First-principles data

Task: estimate the GW (G₀W₀@PBE) result for zinc blende ZnO (-1% axial strain in the [001] direction).
Answer: calculated electronic band gap 1.79 eV
As measured, unstrained ZnO (zinc blende, F-43m) has a band gap of 3.27 eV.

Task: estimate the PW91 result for hexagonal La2O2S in P-3m1 (+4.5% (0001) biaxial strain).
Answer: CBM effective mass 1.01 m_e

Task: estimate the SevenNet-l3i5 (machine-learned potential) result for B2 CoAl (+2.25% axial strain in the [110] direction).
Answer: average volume per atom 11.7 Å3/atom

Task: estimate the DFT (PBEsol) result for D022 NbAl3 (+2% axial strain in the [110] direction) (remark: without LO-TO splitting).
Answer: highest phonon wavenumber at q = 0 (without LO–TO splitting) 364 cm^-1

Q: What does DFT (PBEsol) give for CrB-type CaSi (-0.8% (001) biaxial strain)?
A: The minimum optical phonon frequency ω_min at the Γ point (imaginary modes negative) is 156.4 cm^-1, the λep is 0.251 and the electron MFP at room temperature is 8.722 nm.

Q: What does DFT (PBEsol) give for antifluorite Rb2Se in Fm-3m (remark: doubtful)?
A: The harmonic average of the effective mass of holes over crystal directions is 2.359 m_e.

Task: estimate the DFT (PBEsol) result for wurtzite AlSb.
Answer: C13 26.88 GPa, C33 111.0 GPa, C44 22.92 GPa, Voigt-Reuss-Hill Poisson ratio ν_VRH 0.275, HV (empirical estimate) 4.306 GPa and longitudinal sound velocity vl (polycrystalline) 4.654 km/s
In the lab, AlSb (F-43m) shows a Poisson's ratio of 0.268 (isotropic average of measured elastic constants), a Knoop hardness of 400 kgf/mm² and a longitudinal speed of sound of 4.91 km/s.

Q: What does revTPSS give for orthorhombic WNbCSi in Pmm2 (at the lattice parameters of WMoCSi)?
A: The near-Fermi-level density of states (DOS, window half-width ≈ 0.2 eV) is 0.560 states/eV per atom and the avg. Fermi velocity vF is 3.533 10⁵ m/s.

Task: estimate the DFT (PBEsol) result for alpha-Sn in Fd-3m (-0.5% biaxial strain in the (001) plane).
Answer: near-Fermi-level density of states (DOS, window half-width ≈ 0.2 eV) 0.067 states/eV per atom, VRH shear modulus G 21.82 GPa, Young's modulus (Voigt–Reuss–Hill average) 56.05 GPa, Voigt-Reuss-Hill Poisson ratio ν_VRH 0.284, longitudinal sound velocity vl (polycrystalline) 3.567 km/s and vt (polycrystal) 1.959 km/s
Measurements on unstrained Sn (I41/amd) find a shear modulus of 20.8 GPa, a longitudinal speed of sound of 3.32 km/s (298 K, rolled) and a transverse speed of sound of 1.67 km/s (298 K). Measurements on unstrained Sn (beta (white tin), I41/amd) find a Poisson's ratio of 0.33. Measurements on unstrained Sn (β (tetragonal), I41/amd) find a Young's modulus of 44 GPa.

Task: estimate the DFT-LDA result for tetragonal SrC2.
Answer: calculated electronic band gap 1.26 eV

Task: estimate the BLYP+D3 result for fluorite-type BaF2.
Answer: CBM effective mass 0.49 m_e

Q: What does DFT (PBE) give for hexagonal HfB2?
A: The average volume per atom is 9.9 Å3/atom.
Measurements on it find a volume of 9.90 Å³/atom (diffraction).